First-principles data

| Crystal | Symmetry | System | Theory | Remark | Result | expt. |
|---|---|---|---|---|---|---|
| NiP2O7 | No. 4 | temp. 600 K | r²SCAN+U | - | frequency at 50% cumulative lattice thermal conductivity 83 cm⁻¹; frequency at 90% cumulative lattice thermal conductivity 333 cm⁻¹ | - |
| SrMg2As2 | No. 164 | positive charge carriers (holes) | r²SCAN + spin-orbit coupling | - | thermopower at 900 K for a doping level of 1e+18 cm⁻³ 661 μV/K; thermopower at 900 K for a doping level of 1e+19 cm⁻³ 464 μV/K; thermopower at 900 K for a doping level of 1e+20 cm⁻³ 273 μV/K; thermopower at 900 K for a doping level of 1e+21 cm⁻³ 123 μV/K | - |
| Ga2TeSe2 | No. 109 | - | r²SCAN+rVV10 and r²SCAN | - | maximum longitudinal piezoelectric coefficient e33* 0.06 C m⁻²; maximum longitudinal piezoelectric strain coefficient 1.5 pC/N; maximum piezoelectric strain constant in shear 2.7 pC/N; magnitude of the hydrostatic piezoelectric strain constant 1.2 pC/N; longitudinal g_max 21.8 mV m/N; max. thickness-mode k² 0.1 % | - |
| bismuth diselenide (BiSe2) | No. 12 | - | r²SCAN + spin-orbit coupling | The undoped crystal's own electrons and holes change the coefficient by 10 μV/K or more up to 10¹⁹ per cm³ at 600 K and up to 10²⁰ at 900 K, and the second set's often at heavier doping and lower temperature too. Those values, of which some even have their sign reversed, hang on the gap, and on giving electrons and holes the same relaxation time. r2SCAN usually makes a gap too narrow. HSE06 gives these bands a gap of 0.45 eV | Seebeck coefficient S of the undoped material in its most conductive direction at 300 K -152 μV/K; Seebeck coefficient S of the undoped material in its most conductive direction at 600 K -33 μV/K; Seebeck coefficient S of the undoped material in its most conductive direction at 900 K 19 μV/K; intrinsic Seebeck coefficient along the second most conductive axis at 300 K -312 μV/K; intrinsic Seebeck coefficient along the second most conductive axis at 600 K -164 μV/K; intrinsic Seebeck coefficient along the second most conductive axis at 900 K -143 μV/K | - |
| Ni3TeO6 | R3 | - | r²SCAN+U | - | atomic volume 10.4 A^3/atom | volume 10.37 Å³/atom (292 K, diffraction) |
| C5H5BF4KNO | No. 57 | - | r²SCAN+rVV10 | - | average second-order on-site IFC of K atoms 52 N/m; average second-order on-site IFC of B atoms 555 N/m; average second-order on-site IFC of C atoms 781 N/m; average second-order on-site IFC of O atoms 536 N/m; average second-order on-site IFC of N atoms 607 N/m; average second-order on-site IFC of H atoms 242 N/m | - |
| PbHoCuSe3 | No. 62 | - | DFT-r2SCAN | - | Pb rms displacement from equilibrium along a, ⟨u_a²⟩^(1/2), at 298 K 0.197 angstrom; rms vibrational amplitude of Pb in the b direction at 298 K 0.179 angstrom; square root of the c-axis mean-square displacement (MSD) of Pb at 298 K 0.151 angstrom; Ho rms displacement from equilibrium along a, ⟨u_a²⟩^(1/2), at 298 K 0.095 angstrom; rms vibrational amplitude of Ho in the b direction at 298 K 0.086 angstrom; square root of the c-axis mean-square displacement (MSD) of Ho at 298 K 0.108 angstrom | - |
| Ca2GeO4 | Fddd | at 600 K | DFT-r2SCAN | - | frequency below which phonons contribute 50% of κL in 100 nm grains 88 cm⁻¹; frequency below which phonons contribute 90% of κL in 100 nm grains 247 cm⁻¹ | - |